Within PET-OMAD-S (machine-learned potential), L10 IrTa (+1.5% uniaxial strain along [100], other dimensions held) is found to have a minimum optical phonon frequency ω_min at the Γ point (imaginary modes negative) of 123.4 cm-1.
Within optB88-vdW, PNO2Br6 [C2/m, No. 12] is found to have a theoretical direct gap Eg,dir of 0.200 eV.
HgMg3S3Te [Pmm2, No. 25] was studied in HSE06 hybrid DFT, where its volume equals 25.7 Å³/atom.
Ba3Hf2O7 [I4/mmm] (-0.75% biaxial strain in the (100) plane) was studied in evGW0@r²SCAN, where its theoretical band-gap energy equals 5.05 eV.
intermetallic Pd4InGaAl4 [C2/m, No. 12] (-1% uniaxial strain along [001]) was studied in SOGGA, where its volume equals 16.4 Å³/atom.
1T-SiTe2 (+2.4% biaxial strain in the (0001) plane, other dimensions held) was studied in DFT-LDA, where its theoretical band-gap energy equals 0.00 eV.
Within rev-vdW-DF2, intermetallic BaPdInAl [R3m, No. 160] is found to have a volume of 27.4 Å³/atom.
Within GFN1-xTB (tight binding), 2H-WSe2 [P63/mmc, No. 194] (at 4.5 GPa) is found to have a volume of 17.6 Å³/atom. Experiment gives WSe2 (P63/mmc) at ambient pressure a volume of 20.26 Å³/atom (diffraction).